Calculated properties

Compound & Space group & Case & Method & Remark & Result & experiment \\
\hline
Pd2Se3 & R-3m & - & vdW-DF-C09 & - & DOS near E_F (about ±0.2 eV) 0.346 states/eV per atom & - \\
MoNb3C4 & I4/mmm & - & DFT (PBEsol) & - & DOS near E_F (about ±0.2 eV) 0.419 states/eV per atom; Hill shear modulus 206.9 GPa; isotropic Young's modulus in the Voigt–Reuss–Hill (VRH) scheme 513.4 GPa; elastic modulus C11 709.4 GPa; elastic modulus C12 147.6 GPa; elastic modulus C13 132.9 GPa & - \\
Ru2PdSi2 & P4/mbm & - & DFT (PBEsol) & - & DOS near E_F (about ±0.2 eV) 0.589 states/eV per atom & - \\
NbTiCrN3 & P3m1 & - & DFT-LDA & - & DOS near E_F (about ±0.2 eV) 0.501 states/eV per atom; near-E_F spin polarization 7.98 %; largest local magnetic moment (spin contribution) 2.041 μB & - \\
SbB3N4 & Amm2 & - & HSE06 hybrid DFT & - & DOS near E_F (about ±0.2 eV) 0.049 states/eV per atom & - \\
In2Pd2AgAu & P3m1 & - & DFT (PBEsol) & - & DOS near E_F (about ±0.2 eV) 0.382 states/eV per atom & - \\
FeSc5Te4 & I4/m & at a pressure of 0.5 GPa & BEEF-vdW & - & DOS near E_F (about ±0.2 eV) 0.592 states/eV per atom; near-E_F spin polarization 48.09 %; largest local magnetic moment (spin contribution) 0.150 μB & - \\
face-centered cubic silver & - & +0.75% isotropic strain within the (111) plane & PBEsol+D3(BJ) & - & DOS near E_F (about ±0.2 eV) 0.256 states/eV per atom; average band velocity magnitude at E_F 14.35 10⁵ m/s & - \\
Hf5Mn4Cu & P4/mmm & - & HSE06 hybrid DFT & doubtful: the run may have ended in a false, metastable or unconverged electronic or spin state & DOS near E_F (about ±0.2 eV) 0.520 states/eV per atom; near-E_F spin polarization -21.62 %; largest local magnetic moment (spin contribution) 4.194 μB & - \\
Al5NiRu4 & C2/m & - & r2SCAN meta-GGA & - & DOS near E_F (about ±0.2 eV) 0.434 states/eV per atom & - \\
GaRh2W & I4/mmm & - & DFT (PBEsol) & - & DOS near E_F (about ±0.2 eV) 0.746 states/eV per atom; average band velocity magnitude at E_F 3.202 10⁵ m/s & - \\
Cu2HgSbS4 & I-42m & - & HSE06 hybrid DFT & - & DOS near E_F (about ±0.2 eV) 0.337 states/eV per atom & - \\
PtPdSi2 & P4mm & - & r2SCAN meta-GGA & - & DOS near E_F (about ±0.2 eV) 0.180 states/eV per atom; average band velocity magnitude at E_F 7.652 10⁵ m/s & - \\
L12 Fe3Pt & Pm-3m & - & r2SCAN+SOC & - & DOS near E_F (about ±0.2 eV) 0.964 states/eV per atom; largest local magnetic moment (spin contribution) 3.053 μB; maximum magnitude of the site-projected orbital moment 0.086 μB & ordered moment 2.7 μB (for Fe) \\
Li2IrMg & I4/mmm & - & DFT (PBEsol) & doubtful & DOS near E_F (about ±0.2 eV) 0.478 states/eV per atom; average band velocity magnitude at E_F 4.452 10⁵ m/s & - \\
K2Sc2Bi2S & I4/mmm & - & HSE06 hybrid DFT & - & DOS near E_F (about ±0.2 eV) 0.113 states/eV per atom & - \\
TaNb2TiC4 & P2/m & [100]–[010] shear strain: +1.2% & DFT (PBEsol) & - & DOS near E_F (about ±0.2 eV) 0.333 states/eV per atom; strain energy per atom 1.019 meV per atom; σ_shear 2.593 GPa & - \\
CeCoSi & P4/nmm & - & LDA (VWN) & - & DOS near E_F (about ±0.2 eV) 2.907 states/eV per atom; largest local magnetic moment (spin contribution) 0.000 μB & - \\
CoRu9 & P-6m2 & - & DFT (PBEsol) & - & DOS near E_F (about ±0.2 eV) 0.866 states/eV per atom; near-E_F spin polarization -4.29 %; largest local magnetic moment (spin contribution) 1.174 μB & - \\
potassium hexafluorotechnetate(IV) (K2TcF6) & P-3m1 & - & r2SCAN-L & doubtful: the average over energy may be far from the value at the Fermi level itself, and can even change the other way & DOS near E_F (about ±0.2 eV) 1.745 states/eV per atom & - \\
Pt2TiS2Se4 & P3m1 & - & rev-vdW-DF2 & - & DOS near E_F (about ±0.2 eV) 0.303 states/eV per atom & - \\
MoNb & Cmmm & - & r2SCAN meta-GGA & - & DOS near E_F (about ±0.2 eV) 0.608 states/eV per atom; average band velocity magnitude at E_F 7.701 10⁵ m/s; relative energy vs. the Imm2 polymorph 18.97 meV per atom & - \\
Mo2VHfN2 & Amm2 & - & HSE06 hybrid DFT & - & DOS near E_F (about ±0.2 eV) 0.503 states/eV per atom & - \\
Al3Ni2Ru & P-3m1 & +1.5% isotropic strain within the (11-20) plane & r2SCAN meta-GGA & - & DOS near E_F (about ±0.2 eV) 0.495 states/eV per atom; strain energy per atom 5.805 meV per atom; average of the two in-plane principal stresses (tension taken as positive) 4.842 GPa & - \\
HgCd2S3 & I4/mmm & - & r2SCAN meta-GGA & - & DOS near E_F (about ±0.2 eV) 0.158 states/eV per atom & - \\
PbGe9 & I-4m2 & +0.5% isotropic strain within the (100) plane & DFT (PBEsol) & - & DOS near E_F (about ±0.2 eV) 0.095 states/eV per atom; strain energy per atom 0.312 meV per atom; average of the two in-plane principal stresses (tension taken as positive) 0.526 GPa & - \\
In2AsAl2P5 & I-4m2 & - & rMGGAC & - & DOS near E_F (about ±0.2 eV) 0.079 states/eV per atom & - \\
V3Se4Te2 & P-6m2 & - & rev-vdW-DF2 & - & DOS near E_F (about ±0.2 eV) 0.617 states/eV per atom; near-E_F spin polarization -28.40 %; largest local magnetic moment (spin contribution) 0.852 μB & - \\
Ni2Mo3Nb4 & P-3m1 & uniaxial strain ε = -2.25% along [1-100] & r2SCAN+SOC & - & DOS near E_F (about ±0.2 eV) 1.012 states/eV per atom & - \\
Hf2ZrVN4 & Pmmm & at 3 GPa & HISS & - & DOS near E_F (about ±0.2 eV) 0.200 states/eV per atom; near-E_F spin polarization 3.20 %; largest local magnetic moment (spin contribution) 2.224 μB & - \\
HgSn2CdSe4 & P2/m & - & HSE06 hybrid DFT & - & DOS near E_F (about ±0.2 eV) 0.167 states/eV per atom & - \\
CrTi2N3 & I4/mmm & -2.25% (001) biaxial strain, out-of-plane dimension fixed & DFT (PBEsol) & - & DOS near E_F (about ±0.2 eV) 0.347 states/eV per atom; near-E_F spin polarization -12.84 %; largest local magnetic moment (spin contribution) 1.910 μB; spin-orbit-induced magnetic anisotropy energy (positive for an easy axis) 0.028 meV per atom; MCA energy density (+ easy axis, − easy plane) 0.511 MJ/m³; atomic orbital magnetic moment (most magnetic element) -0.034 μB & - \\